formula & space group & method & remark & volume [Å³ per atom] & measured \\
\hline
La4CoBi2 & Cmmm, orthorhombic & r2SCAN meta-GGA & - & 30.9 & - \\
CaPtNiGe2 & F222 & r2SCAN meta-GGA & - & 17.7 & - \\
Cd2Ge2PAs3 & C2, monoclinic & DFT (PBEsol) & - & 24.2 & - \\
CoPt2Si3 & P21/m, monoclinic & r2SCAN meta-GGA & - & 13.4 & - \\
Ba2AuAs & Fm-3m, cubic & optB88-vdW & - & 32.7 & - \\
In2GaAl2N5 & F222, orthorhombic & PET-MAD-S 1.6 (machine-learned potential) & - & 12.5 & - \\
Sr3Hg2SnGe & C2/c, monoclinic & DFT (PBEsol) & - & 30.4 & - \\
Y2Fe2CSi2 & C2/m, monoclinic & r2SCAN meta-GGA & - & 15.3 & - \\
Sr2CaAs2O8 & R-3m, rhombohedral & DFT (PBEsol) & - & 13.5 & - \\
Pt2Cu & Cmcm, orthorhombic & r2SCAN+SOC & - & 14.1 & - \\
α-Sr2CrO4 & I4/mmm & r2SCAN meta-GGA & - & 12.9 & Sr2CrO4 (Pna21): volume = 14.80 Å³/atom (diffraction) \\
Ba2SnTe3 & C2/c, monoclinic & DFT (PBEsol) & - & 38.9 & - \\
AuCuIn2Sn4 & P2/m, monoclinic & PET-OMat-S (machine-learned potential) & doubtful: it relaxed to a cell whose proportions differ from the given one's by over 8% & 25.9 & - \\
HfCoSi2 & Cmcm, orthorhombic & PET-OMat-S (machine-learned potential) & - & 14.5 & - \\
silver metagermanate & Cmc21, orthorhombic & MACE-MPA-0 (machine-learned potential) & - & 15.0 & - \\
NiSnSb2 & P3m1 & BLYP & - & 31.5 & - \\
Ca5Mg4Al & P4/mmm, tetragonal & PET-OMat-S (machine-learned potential) & - & 29.9 & - \\
Ti3VC3N & Cm, monoclinic & DFT (PBEsol) & - & 9.4 & - \\
Nb4CoNi5Al2 & Amm2, orthorhombic & MACE-MPA-0 (machine-learned potential) & - & 13.5 & - \\
Ag2Cu4As2Se3S5 & Cm, monoclinic & r2SCAN meta-GGA & - & 20.6 & - \\
CsMo3S3 & P63/m & r2SCAN meta-GGA & - & 24.3 & - \\
Cs2RbI3 & Immm, orthorhombic & HSE06 hybrid DFT & - & 57.1 & - \\
RhPCl2 & P3m1, trigonal & vdW-DF2 & - & 22.2 & - \\
CaZn2Al2 & I4/mmm & MACE-MPA-0 (machine-learned potential) & - & 19.4 & - \\
Li2BeSn & F-43m, cubic & MACE-MPA-0 (machine-learned potential) & - & 14.6 & - \\
Rb6Li2Ag4Bi3Sb & Cm & MACE-MPA-0 (machine-learned potential) & doubtful: it relaxed to a cell whose proportions differ from the given one's by over 8% & 36.9 & - \\
Sr3CaPd4Cu2Ge6 & Cm & r2SCAN meta-GGA & - & 20.6 & - \\
VMo3 & Fm-3m, cubic & r2SCAN+SOC & - & 15.0 & - \\
Ba2HgAsP & Cmc21 & HSE06 hybrid DFT & - & 31.6 & - \\
Lu4SeS3 & Pm-3m & PET-MAD-S 1.6 (machine-learned potential) & - & 20.1 & - \\
Nb4VGe3 & I4/mcm, tetragonal & DFT (PBEsol) & - & 15.7 & - \\
Bi6SeS5Te3 & Cm, monoclinic & PET-OMat-S+D3(BJ) (machine-learned potential) & - & 28.4 & - \\